First-principles data

Rb2Zn3(SeO3)4 (P21/c) was studied in optB88-vdW, where its unit cell dimension a equals 14.317 angstrom, its cell parameter along the b axis equals 6.960 angstrom, its lattice parameter c equals 14.647 angstrom and its unit cell parameter beta equals 93.69 deg.
Ca12Al14O33 (I-4) was studied in r2SCAN+rVV10, where its volume per atom equals 14.4 Å3/atom.
euclase (BeAlSiO4(OH)) was studied in vdW-DF2, where its second-order elastic constant C33 equals 292 GPa, its second-order elastic constant C44 equals 101 GPa and its second-order elastic constant C66 equals 72.8 GPa.
In the lab, CaZrO3 (Pm-3m) shows a = 4.02 Å (diffraction). cubic CaZrO3 (Pm-3m) was studied in revPBE+D3, where its unit cell dimension a equals 4.116 angstrom.
RbCuZrS3 (Cmcm) was studied in rVV10, where its heat of formation equals -1.34 eV atom⁻¹.
When SnS2 (P-3m1) is measured, the electronic permittivity is 5.7 (along c, infrared reflectivity). 2H-SnS2 (P-3m1) (on the r2SCAN+rVV10 structure) was studied in r2SCAN+rVV10 with independent particles and G0W0's gap, where its high-frequency dielectric constant equals 6.75.
Measurements on HfV2 (Fd-3m) find a C44 of 17 GPa (200 K, sound velocity). cubic Laves phase HfV2 was studied in r2SCANh, where its second-order elastic constant C33 equals 214 GPa, its second-order elastic constant C44 equals 50.1 GPa and its second-order elastic constant C66 equals 78.6 GPa.
As measured, RbSb (P212121) has a = 7.197, b = 7.315, c = 12.815 Å (diffraction, on the paper's own axes). RbSb (P2_12_12_1) was studied in optB86b-vdW, where its unit cell dimension a equals 7.215 angstrom, its cell parameter along the b axis equals 7.256 angstrom and its lattice parameter c equals 12.788 angstrom.
In the lab, FePt (P4/mmm) shows a volume of 13.80 Å³/atom (diffraction). Within HSE, fct FePt is found to have a volume per atom of 14.3 Å3/atom.
double perovskite Sr2YTaO6 was studied in r2SCANh (remark: of the electrons alone, at long wavelengths), where its refraction index equals 1.97 and its n_max − n_min equals 0.00928.
GdMnO3 (Pnma) was studied in HSE06+D3, where its Gd spin moment equals 6.86 μB and its Mn spin moment equals 3.28 μB.
Within GGA-PBE, Ca4Al6WO16 (I-43m) is found to have a heat of formation of -2.93 eV atom⁻¹.
Within HSE06+D3, TiBr2 (P-3m1) is found to have a volume per atom of 25.3 Å3/atom.
Measurements on Ga2O3 (C2/m) find a formation enthalpy of -1080 kJ/mol (298 K). Within GGA-PBE, beta-Ga2O3 (C2/m) is found to have a heat of formation of -1.81 eV atom⁻¹.
When Na2In2GeSe6 (Cc) is measured, the optical gap is 2.47 eV (at an unstated temperature). Na2In2GeSe6 (Cc) (on the r2SCAN+rVV10 structure) was studied in HSE, where its calculated E_g equals 2.39 eV.
Experiment gives EuO (Fm-3m) an optical gap of 1.12 eV (fcc, 4f7 to 5d t2g gap). rock-salt EuO (on the r2SCAN structure) was studied in LAK, where its calculated E_g equals 0.00 eV.